Calculated properties

When orthorhombic Au₅CoSn₂ [Pmm2] (P = 2.5 GPa) is calculated with r2SCAN meta-GGA, the magnetic moment is 0.23 μB per atom.
When Lu2GeSiO7 [Pm] is calculated with SevenNet-0 (machine-learned potential), the Hill-averaged shear modulus GH is 57.46 GPa, the E_VRH is 145.8 GPa, the isotropic Poisson ratio (VRH) is 0.269, the speed of sound (longitudinal, polycrystalline) is 5.257 km/s, the vt (polycrystal) is 2.957 km/s and the elastic Debye temperature θD is 417.4 K.
When tetragonal MnZnTe₂ [P4̄m2] is calculated with GGA-PBE (remark: not the ground state), the maximum spin magnetic moment on a single atom is 4.200 Bohr magnetons.
When 1T-TaSe2 [P-3m1] (-2.25% biaxial strain in the (0001) plane, other dimensions held) is calculated with rev-vdW-DF2, the DOS near EF (about ±0.2 eV) is 0.478 states/eV per atom, the average electron speed at the Fermi level is 5.821 10⁵ m/s, the elastic strain energy is 11.29 meV/atom and the average of the two in-plane principal stresses (tension taken as positive) is -3.873 GPa.
We ran LAK on tetragonal ScNbO₄ [P4̄m2] (remark: doubtful) and found that its effective mass of electrons is 0.73 m_0.
When rocksalt VN [Fm3̄m] (lattice parameters set to VC values) is calculated with GGA-PBE, the calculated band gap is 0.00 eV. When unstrained VN (NaCl type, Fm-3m) is measured, the band gap is 0 eV (a metal, no gap).
We ran PET-MAD-S 1.6 (machine-learned potential) on orthorhombic TaNbP₂ [Imm2] and found that its enthalpy of formation is -1.06 eV per atom.
When rhombohedral Bi₂Te₂S [R3̄m] (+0.8% equibiaxial strain in (0001)) is calculated with PBE+D3(BJ), the unit-cell edge length a is 4.276 Å, the unit-cell parameter c is 29.04 Å, the ρ_calc is 7.640 g/cm³, the average nearest-neighbor distance is 3.014 Å, the shortest Bi–X distance (X in the first shell) is 2.996 Å and the largest Bi–ligand distance in the first coordination shell is 3.041 Å. In the lab, unstrained Bi2Te2S (tetradymite, R-3m) shows a = 4.238, c = 29.589 Å and a density of 7.4 g/cm³.
When hexagonal LiZnSb [P6₃mc] (ε_[010] = -2.4%, uniaxial) is calculated with DFT-LDA, the hole effective mass (harmonic mean over directions) is 0.444 m_0, the elastic strain energy is 3.123 meV/atom and the uniaxial normal stress (compression negative) is -2.107 GPa.
When rhombohedral PbHfO₃ [R3m] (+1% equibiaxial strain in (0001)) is calculated with PET-OMat-S (machine-learned potential), the elastic strain energy is 2.489 meV/atom and the average of the two in-plane principal stresses (tension taken as positive) is 2.688 GPa.
We ran PET-OMat-S (machine-learned potential) on orthorhombic Ni₆GeSi₅ [Pmm2] (-2.4% equibiaxial strain in (001)) and found that its elastic strain energy is 12.59 meV/atom and its average of the two in-plane principal stresses (tension taken as positive) is -7.378 GPa.
We ran PW91 on In2Al3Bi5 [R3m] and found that its enthalpy of formation is 0.05 eV per atom.
When monoclinic ZrSnS₄ [P2/m] (ε_[001] = +1%, uniaxial) is calculated with DFT-LDA, the minimum optical phonon frequency ω_min at the Γ point (imaginary modes negative) is 42.08 cm-1.
When monoclinic K₂NaV₆O₁₃ [C2/m] is calculated with r2SCAN meta-GGA, the maximum spin magnetic moment on a single atom is 1.340 Bohr magnetons.
We ran MACE-MPA-0 (machine-learned potential) on monoclinic SrCuOS [Pm] and found that its enthalpy of formation is -1.39 eV per atom.
When CdZnTe2 [P3m1] is calculated with TPSS, the calculated minimum direct energy gap is 0.860 eV.
We ran GGA-PBEsol on rhombohedral ScGaN₂ [R3̄m] and found that its enthalpy of formation is -1.11 eV per atom.
When WMoN [I41md] is calculated with PET-MAD-S 1.6 (machine-learned potential), the volume per atom is 12.0 Å^3/atom.
We ran PBE+D3(BJ) on a nanosheet of Bi₂SeTe₂ (remark: doubtful) and found that its ionization potential (IP) is 5.85 eV.
When monoclinic ScAlGaN₃ [C2/c] is calculated with GGA-PBE, the ρ_calc is 5.093 g/cm³, the average nearest-neighbor distance is 2.083 Å, the unit-cell edge length a is 5.197 Å, the b is 9.259 Å, the unit-cell parameter c is 5.236 Å and the β angle of the conventional unit cell is 108.1 deg.
When trigonal ZrSiC₂ [P3m1] (+0.8% equibiaxial strain in (0001)) is calculated with DFT-LDA, the effective mass of electrons is 0.71 m_0.
We ran GGA-PBE on tetragonal LaCoNi₈In₂ [P4/mbm] and found that its magnetic moment is 0.28 μB per atom.
We ran DFT-LDA on a nanosheet of InGaSeTe (biaxial in-plane strain ε = +2.4%) and found that its calculated band gap is 0.50 eV.
We ran MACE-MPA-0 (machine-learned potential) on trigonal GaAl₂P₂N [P3m1] and found that its bulk elastic modulus is 101 GPa.
When monoclinic WMo₃N₂ [C2/m] is calculated with GGA-PBEsol (remark: doubtful: it includes the strain energy of another functional's geometry), the enthalpy of formation is -0.39 eV per atom.
We ran LDA (VWN) on tetragonal Na₂CaOF₂ [P4/mmm] (+1% biaxial (001) strain at constant perpendicular cell length) and found that its calculated band gap is 2.00 eV.
We ran vdW-DF2 on hexagonal W₂SbP₂ [P6₃/mmc] (lattice parameters set to Cr₂SbP₂ values) and found that its calculated band gap is 0.00 eV.
When Al3InP4 [P-43m] is calculated with DFT-LDA (remark: without LO-TO splitting), the highest phonon wavenumber at q = 0 (without LO–TO splitting) is 431 cm-1.
When orthorhombic ZrHfN₂ [Pmmn] is calculated with PET-OMat-S (machine-learned potential), the enthalpy of formation is -1.78 eV per atom.
When hexagonal TaC [P6̄m2] (lattice parameters set to MoC values) is calculated with MACE-MPA-0 (machine-learned potential), the bulk elastic modulus is 564 GPa. Experimentally, unstrained TaC (Fm-3m) has a bulk modulus of 330 GPa (298 K, isothermal).
When hexagonal SnSb [P6̄m2] is calculated with GGA-PBE, the volume per atom is 27.7 Å^3/atom. Measurements on SnSb (Fm-3m) find a volume of 28.79 Å³/atom (diffraction).
We ran GGA-PBEsol on B1 SrO (P = 8 GPa) and found that its volume per atom is 15.7 Å^3/atom. Measurements on SrO (Fm-3m) at ambient pressure find a volume of 14.99 Å³/atom (diffraction).